Formula; Symmetry; Case; Functional; Vacuum work function [eV]; lab value
RhCo (11-20) surface; R-3m; slab thickness = 5.2 Å; PBE; 4.17; -
HfZrN2 (11-20) surface; P-6m2; slab thickness = 4.7 Å; PBEsol; 3.72; -
L10 NiPt; P4/mmm; (110) surface, 5.7 Å film; vdW-DF-C09; 5.20; -
rock-salt ZrC; Fm-3m; (001) surface, 11.8 Å film; PBE; 4.07; ZrC (Fm-3m): work function 3.5 eV